Computed values

According to DD-RSH-CAM, Mn replacing Mg (MnMg) (5-fold site) in Mg$_3$BN$_3$ (P4/mmm) (1 of 24 replaced) has a computed widest gap near the Fermi level of 1.777 eV, a computed gap between filled and empty levels of 1.777 eV, a net spin moment of the cell of 5 μB and a largest spin moment on one atom of 4.546 μB. At the r²SCAN+D4+SOC level, In5P3S3 (Pm) shows a computed widest gap near the Fermi level of 1.145 eV and a computed gap between filled and empty levels of 1.145 eV. As measured, undoped PtS (P42/mmc) has a band gap of 0.64 eV (thermal gap). At the HSE06 hybrid DFT level, Ag replacing Pt (AgPt) in cooperite (PtS) (1 of 16 replaced) shows a computed widest gap near the Fermi level of 0.324 eV, a computed gap between filled and empty levels of 0.324 eV and a largest spin moment on one atom of 0.240 μB. At the optB86b-vdW level, CuHfNS (R$\bar{3}$m) shows a computed widest gap near the Fermi level of 0.895 eV and a computed gap between filled and empty levels of 0.895 eV. According to vdW-DF-cx+U, a neutral Al-on-Y antisite in Y3CoAlS7 (P63) (24-atom cell) has a computed widest gap near the Fermi level of 0.446 eV and a computed gap between filled and empty levels of 0.446 eV. At the HSE06 hybrid DFT level, a neutral Cd-on-Mg antisite (site 1 of 3) in Mg3Cd3S4Te2 (Pm) (48-atom cell) shows a computed widest gap near the Fermi level of 1.801 eV and a computed gap between filled and empty levels of 1.801 eV. At the HSE06 hybrid DFT level, Sb replacing P (SbP) in enargite-type Cu$_3$PS$_4$ (1 of 8 replaced) shows a computed widest gap near the Fermi level of 1.982 eV and a computed gap between filled and empty levels of 1.982 eV. At the HSEsol level, neutral O at an interstitial site (O$_{i}$) in MgHgSe$_2$ (Pmn2$_1$) (supercell size: 32 atoms) shows a computed widest gap near the Fermi level of 1.235 eV and a computed gap between filled and empty levels of 1.235 eV. At the HSE06 hybrid DFT level, Cu replacing Zn (CuZn) in HgZnS$_2$ (Pmc2$_1$) (1 of 8 replaced) shows a computed widest gap near the Fermi level of 1.396 eV and a computed gap between filled and empty levels of 0.000 eV. Experimentally, undoped ScVO4 (I41/amd) has an optical gap of 3.49 eV (77 K, lowest band of the luminescence excitation spectrum). According to DD-r²SCANH, Se substituting for O in zircon-type ScVO4 (I41/amd) (1 in 24) has a computed widest gap near the Fermi level of 3.587 eV and a computed gap between filled and empty levels of 3.587 eV. In experiments on undoped La2O3 (P-3m1), the band gap is 6.0 eV (approximate). According to DSH, Er replacing La (ErLa) in hexagonal La$_2$O$_3$ (1 of 18 replaced) (remark: doubtful) has a computed widest gap near the Fermi level of 6.542 eV. When CuInS2 (chalcopyrite, I-42d) is measured, the band gap is 1.5 eV (298 K). At the HSE06 hybrid DFT level, CuAu-ordered CuInS$_2$ (P$\bar{4}$m2) shows a computed widest gap near the Fermi level of 1.200 eV and a computed gap between filled and empty levels of 1.200 eV. According to PBEsol0, a neutral H interstitial in Ca2NH (Fd-3m) (32-atom cell) (remark: doubtful: the k-mesh, or the interpolation on it, may be too coarse) has a computed widest gap near the Fermi level of 2.443 eV. At the HSE06 hybrid DFT level, Co replacing Li (CoLi) in CsLiHgSe$_2$ (I$\bar{4}$m2) (1 of 5 replaced) (remark: doubtful: the moment doesn't fit the electron count, so bands are partly filled on this k-mesh) shows a computed widest gap near the Fermi level of 1.462 eV, a computed gap between filled and empty levels of 0.000 eV, a net spin moment of the cell of 2.5 μB and a largest spin moment on one atom of 2.592 μB. According to M08-SO, InGa$_4$BP$_6$ (P1) has a computed widest gap near the Fermi level of 3.330 eV and a computed gap between filled and empty levels of 3.330 eV. At the HSE06 hybrid DFT level, CaNb2O6 (C2/m) shows a computed widest gap near the Fermi level of 5.243 eV and a computed gap between filled and empty levels of 5.243 eV. At the PBE0 level, a neutral vacant P site (VP) in Ag$_3$MnP$_2$O$_8$ (P$\bar{1}$) (supercell size: 42 atoms) (remark: doubtful) shows a computed widest gap near the Fermi level of 2.136 eV, a computed gap between filled and empty levels of 2.136 eV, a net spin moment of the cell of 7 μB and a largest spin moment on one atom of 3.355 μB. At the DD-RSH-CAM level, As_Ga[0] in trigonal InGaAl4As6 (P3m1) (supercell size: 48 atoms) shows a computed widest gap near the Fermi level of 0.625 eV, a computed gap between filled and empty levels of 0.625 eV, a net spin moment of the cell of 0.000 μB and a largest spin moment on one atom of 0.000 μB. At the MS-B86bl level, a neutral S-on-Te antisite (site 2 of 2) in Cd8S3Se3Te2 (Pm) (32-atom cell) shows a computed widest gap near the Fermi level of 0.850 eV and a computed gap between filled and empty levels of 0.850 eV. At the HSE06 hybrid DFT level, Si replacing B (SiB) (5-fold site) in CsB$_3$H$_8$ (Cmcm) (1 of 18 replaced) shows a computed widest gap near the Fermi level of 3.138 eV, a computed gap between filled and empty levels of 1.813 eV, a net spin moment of the cell of 1 μB and a largest spin moment on one atom of 0.062 μB. At the HSE06 hybrid DFT level, KScSeTe (R3m) shows a computed widest gap near the Fermi level of 1.698 eV and a computed gap between filled and empty levels of 1.698 eV. According to HSE06 hybrid DFT, Sc$_2$ZnVO$_6$ (P1) (remark: doubtful) has a computed widest gap near the Fermi level of 2.856 eV. Experimentally, undoped Ta2O5 (Amm2) has a band gap of 4.0 eV (powder, diffuse reflectance). At the HSE06 hybrid DFT level, Sb substituting for Ta in Ta2O5 (Cmmm) (1 in 8) shows a computed widest gap near the Fermi level of 3.895 eV and a computed gap between filled and empty levels of 3.895 eV. According to HSE06 hybrid DFT, Sr$_3$CoPtO$_6$ (R$\bar{3}$c) (remark: doubtful) has a computed widest gap near the Fermi level of 3.741 eV.